Calculated properties

Task: estimate the DFT-r2SCAN result for Ta$_{3}$Zr$_{2}$NbN$_{3}$ in Cm.
Answer: mean atomic volume 14.1 Å³/atom

Q: What does vdW-DF give for MgVO3 in Cmcm (remark: doubtful: it includes the strain energy of another functional's geometry)?
A: The ΔH$_{f}$ is -2.89 eV atom⁻¹.

Task: estimate the DFT-PBE result for CdInAlO4 in Imma (+1.5% biaxial strain in the (001) plane).
Answer: direction-averaged hole mass m$_{h}$ (harmonic mean) 1.375 m₀, E$_{strain}$ 2.546 meV/atom and average of the two in-plane principal stresses (tension taken as positive) 2.251 GPa

Task: estimate the DFT-r2SCAN result for Zn$_{2}$PH in P$\bar{6}$m2.
Answer: ΔH$_{f}$ 0.09 eV atom⁻¹

Q: What does DFT-PBE give for Ag$_{5}$PS$_{4}$Cl$_{2}$ in Amm2 (-0.8% isotropic strain within the (010) plane)?
A: The lowest zone-center optical phonon frequency (negative if imaginary) is 20.43 cm^-1, the direction-averaged optical dielectric constant is 6.338 and the n$_{∞}$ (orientational average) is 2.518.

Task: estimate the DFT-PBE result for KMnP in P4/nmm (-3% isotropic strain within the (001) plane) (remark: not the ground state).
Answer: unit-cell parameter a 3.680 Å, lattice constant c 10.95 Å, volumetric mass density 2.800 g cm⁻³, average nearest-neighbor distance 2.592 Å, minimum first-shell distance around Mn 2.276 Å and maximum first-shell Mn–neighbour separation r$_{max}$ 2.276 Å
As measured, unstrained KMnP (P4/nmm) has a = 4.275, c = 7.668 Å (diffraction).

Task: estimate the DFT-PBEsol result for CaMnAsBi in I4/mmm.
Answer: largest local magnetic moment (spin contribution) 3.452 Bohr magnetons

Q: What does rev-vdW-DF2 give for ScB$_{7}$N$_{8}$ in Cmm2?
A: The direction-averaged hole mass m$_{h}$ (harmonic mean) is 2.012 m₀.

Task: estimate the vdW-DF-cx result for Mg3ZnO4 in Pmm2.
Answer: mean atomic volume 11.5 Å³/atom

Task: estimate the r2SCAN+SOC result for InB$_{7}$N$_{8}$ in P$\bar{6}$m2 (remark: doubtful).
Answer: N(E) within ~0.4 eV of E$_{F}$ 0.058 states/eV per atom

Q: What does DFT-PBE give for AgAuSn$_{2}$ in P$\bar{3}$m1 (remark: without LO-TO splitting)?
A: The highest-frequency Γ mode without LO–TO splitting is 155 cm^-1.

Task: estimate the DFT-PBE result for Sr$_{2}$AlSbO$_{6}$ in Fm$\bar{3}$m.
Answer: calculated VBM–CBM gap 1.84 eV

Task: estimate the DFT-PBEsol result for Pb$_{3}$SSe$_{2}$ in P$\bar{3}$m1.
Answer: N(E) within ~0.2 eV of E$_{F}$ 0.326 states/eV per atom, modulus of rigidity (Hill average) 15.58 GPa, E$_{VRH}$ 42.66 GPa, second-order elastic constant C$_{11}$ 77.16 GPa, second-order elastic constant C$_{12}$ 45.35 GPa and second-order elastic constant C$_{13}$ 47.79 GPa

Task: estimate the DFT-PBE result for NaLiP2F12 in R-3m.
Answer: mean atomic volume 14.0 Å³/atom

Q: What does PBEsol+SOC give for LuAuSn in F$\bar{4}$3m?
A: The N(E) within ~0.2 eV of E$_{F}$ is 0.082 states/eV per atom.

Task: estimate the DFT-PBEsol result for SrCaO2 in P4/mmm.
Answer: mean atomic volume 15.4 Å³/atom

Task: estimate the DFT-PBEsol result for InFeO$_{3}$ in Pm$\bar{3}$m.
Answer: net spin moment 0.58 μB per atom

Task: estimate the GW (G0W0 from PBE) result for ordered Ga$_{0.5}$Al$_{0.5}$Sb in P$\bar{4}$m2 (uniaxial strain ∥ [110]: +3%, transverse dimensions constant).
Answer: calculated VBM–CBM gap 0.56 eV

Task: estimate the DFT (LDA) result for GaS in R-3m (-2.4% biaxial strain in the (0001) plane) (remark: without LO-TO splitting).
Answer: highest-frequency Γ mode without LO–TO splitting 380 cm^-1
When GaS (3R rhombohedral R-3m) is measured, the highest zone-centre phonon is 362 cm⁻¹ (film, Raman).

Task: estimate the SevenNet-0 (machine-learned potential) result for Mg$_{2}$CdCaO$_{4}$ in Cm.
Answer: compression modulus 86 GPa

Task: estimate the HSE03 result for C in Fd-3m.
Answer: calculated VBM–CBM gap 5.10 eV
When it is measured, the band gap is 5.4 eV (diamond, 300 K).

Task: estimate the DFT-PBE result for YScAlN$_{3}$ in P3m1.
Answer: calculated E$_{g}$ (direct) 1.545 eV

Q: What does DFT-PBEsol give for Zr$_{5}$Al$_{2}$C$_{3}$ in R$\bar{3}$m?
A: The N(E) within ~0.2 eV of E$_{F}$ is 0.300 states/eV per atom.

Task: estimate the DFT-PBE result for TaTi$_{3}$Si$_{2}$Ge$_{2}$ in Pmmm (uniaxial strain ∥ [010]: +3%).
Answer: N(E) within ~0.2 eV of E$_{F}$ 0.627 states/eV per atom, E$_{strain}$ 5.150 meV/atom and axial stress under uniaxial loading (tensile positive) 3.671 GPa